First-principles data

Sn4C5 in I4/m, tetragonal | PBEsol | atomic volume 14 Å3/atom
Nb3Ir in Pm-3n, cubic | OFR2 | ΔH_f -0.5 eV/atom
CsInSe2 in C2/c, monoclinic | r2SCAN+SOC | ΔH_f -1.1 eV/atom
MoNbRuCu in P2/m, monoclinic, in the TaNbRuCu lattice | optB88-vdW | near-Fermi-level density of states (DOS, window half-width ≈ 0.2 eV) 0.860 states/eV per atom | average Fermi velocity 3.976 10⁵ m/s
Na2ScSbS4 in P2/m, monoclinic | HSE06 | ΔH_f -1.3 eV/atom
TiV2WN4 in P3m1, trigonal | r2SCAN | calculated density 8.759 g/cm^3 | mean nearest-neighbour distance 2.087 Å | unit-cell parameter a 2.803 Å | lattice parameter c 10.86 Å | mean distance d_avg of the 6 nearest atoms from the V site 2.084 Å
TiVGe in P4/nmm, tetragonal, shear strain of +1.2% between the [001] and [110] directions | HSE06 | theoretical bandgap energy 0.0 eV
TaW2Mo in Immm, orthorhombic, P = 4 GPa | HSE06 | theoretical bandgap energy 0.0 eV
Mg2YSi2 in P4/mmm, -1.6% biaxial strain in the (001) plane | mBEEF | atomic volume 19 Å3/atom
Mg2AuCu3 in R-3m, rhombohedral | HSE06 | atomic volume 16 Å3/atom
AlRh2Si in P4/mmm, tetragonal | rSCAN | near-Fermi-level density of states (DOS, window half-width ≈ 0.2 eV) 0.326 states/eV per atom | average Fermi velocity 6.009 10⁵ m/s
RhPtCuAl in Pmmm, orthorhombic | r2SCAN | atomic volume 13 Å3/atom
CoNi2 in I4/mmm, tetragonal, biaxially strained by +1% in the (001) plane, cell otherwise fixed | PBEsol | magnetization M 1.0 μB per atom
Al2ScSn in P4/mmm, tetragonal | HSE06 (remark: doubtful) | average Fermi velocity 6.449 10⁵ m/s
Sr2Au2ZnSi5 in Amm2, orthorhombic, under uniaxial strain of -1% in the [100] direction | mBEEF | near-Fermi-level density of states (DOS, window half-width ≈ 0.2 eV) 0.360 states/eV per atom | E(ε) − E(0) 0.618 meV atom⁻¹ | applied uniaxial stress (σ > 0 for tension) -0.863 GPa
MoAl in P4/nmm, tetragonal | r2SCAN | atomic volume 15 Å3/atom
MgSm2Y in P4mm, tetragonal | HSE06 | magnetization M 3.6 μB per atom
Fe2Zn2Ge in P-3m1 | r2SCAN (remark: without LO-TO splitting) | highest optical phonon frequency at Γ 290 1/cm
CoPt8 in I4/mmm, tetragonal | HSE03 | near-Fermi-level density of states (DOS, window half-width ≈ 0.2 eV) 0.690 states/eV per atom | spin polarization near the Fermi level 1.05 % | largest single-site spin moment (m_max) 2.524 μB
MnFeAgAl3 in I4/mmm, tetragonal | HSE06 | magnetization M 0.9 μB per atom
Hf3Pt2SSe9 in P3m1, trigonal, under uniaxial strain of -0.5% in the [1-100] direction | HSE06 | theoretical minimum direct energy gap 1.641 eV
SrVZnF6 in P312, trigonal | WC | magnetization M 0.3 μB per atom
3R-WS2 in R3m, rhombohedral, (0001) in-plane biaxial strain of +3% | PET-OMat-S+D3(BJ) (machine-learned potential) | κ_l,avg (300 K) 97.15 W m⁻¹ K⁻¹ | phonon thermal conductivity perpendicular to the c-axis at room temperature 144.3 W m⁻¹ K⁻¹ | κ_L,c(300 K) 2.828 W m⁻¹ K⁻¹ | mean phonon thermal conductivity κ_ph at room temperature, excluding phonon-isotope scattering 130.3 W m⁻¹ K⁻¹ [experiment: unstrained WS2 (P63/mmc): thermal conductivity 53 W/(m K) (bilayer), thermal conductivity 124 W/(m K) (in the basal plane, 295 K), thermal conductivity 2.9 W/(m K) (along c, 295 K, frequency-domain thermoreflectance)]
CdHg4Se3Te2 in Imm2, orthorhombic, (001) in-plane biaxial strain of +0.8% | r2SCAN | unit-cell parameter a 4.539 Å | cell length b 4.539 Å | lattice parameter c 30.97 Å | calculated density 7.324 g/cm^3 | mean nearest-neighbour distance 2.722 Å | shortest Cd–neighbor distance in the first coordination shell 2.684 Å
SrAg2PbCl6 in R-3, at 4.5 GPa | GW (G0W0@PBE) | theoretical minimum direct energy gap 4.946 eV
W3Mo5 in P-4m2, tetragonal | r2SCAN+SOC | atomic volume 16 Å3/atom
VRh3 in R-3m, rhombohedral | MS-PBEl | atomic volume 13 Å3/atom [experiment: VRh3 (Pm-3m): volume 13.66 Å³/atom (diffraction)]
Ti4TaMo3Al2 in P4mm, tetragonal | PBEsol | bulk elastic modulus 157 GPa
Ca2MgAsSb in Cmc21, at 4 GPa | HSE06 | theoretical minimum direct energy gap 1.675 eV
Y2AlGaW2O12 in P-3 | PET-OMAD-S (machine-learned potential) | lowest q = 0 optical phonon frequency ν_opt (minus sign if imaginary) 118.9 1/cm
La3Y3Bi3TeSe2 in Cm, monoclinic | HSE06 | near-Fermi-level density of states (DOS, window half-width ≈ 0.4 eV) 0.382 states/eV per atom | ΔH_mix relative to LaYBiTe (R3m) and LaYBiSe (R3m) 7.548 meV atom⁻¹
hexagonal FeGe in P6/mmm, hexagonal | TM | ΔH_f -0.2 eV/atom